First-principles data

compound  symmetry  functional  mean atomic volume [Å³/atom]  observed
NdNi2Sb2  Pnma  r2SCAN  19.8  -
LaPd2Ge2  I4/mmm  r2SCAN  19.5  -
LuMg2  I4/mmm  r2SCAN  24.6  -
lithium hydroxide  P4/nmm  r2SCAN+rVV10  8.5  volume = 9.08 Å³/atom (diffraction)
KCu3S2  C2/m  r2SCAN  17.8  volume = 18.23 Å³/atom (diffraction)
disodium hexafluorozirconate  P-62m  PBEsol  11.3  Na2ZrF6 (P21/c): volume = 13.34 Å³/atom (diffraction)
strontium fluoroberyllate  I41/amd  r2SCAN  13.7  -
Sr3AlO4F  I4/mcm  r2SCAN  14.1  -
YAlF6  R-3  r2SCAN+rVV10  13.2  -
CsPt3Ag2  P6/mmm  PBE  21.1  -
Cu  Fm-3m  r2SCAN  11.4  volume = 11.81 Å³/atom (diffraction)
Li2CdSiO4  Pmn21  LDA  10.4  Li2CdSiO4 (Pnma): volume = 11.11 Å³/atom (diffraction)
LiMg3NbO6  C2  r2SCAN+rVV10  10.1  -
Rb2BeSiO4  F-43m  r2SCAN  13.4  -
TiGeTe  P4/nmm  r2SCAN  21.7  -
LiLaSn  F-43m  PBE  27.0  -
LuInS2  R-3m  r2SCAN+rVV10  24.1  -
MgHg  Pm-3m  r2SCAN  20.5  volume = 20.35 Å³/atom (diffraction)
Ba2Pt  Fm-3m  r2SCAN+rVV10  36.5  -
CuGaCl4  P-42c  r2SCAN  53.9  -
Sr2BiGaO6  I4/m  r2SCAN  13.0  -
ZrPSe  P4/nmm  r2SCAN  20.4  -
PoOCl2  P21/m  r2SCAN+rVV10  24.7  -
LaSbOSe2  P4/nmm  r2SCAN+rVV10  24.0  -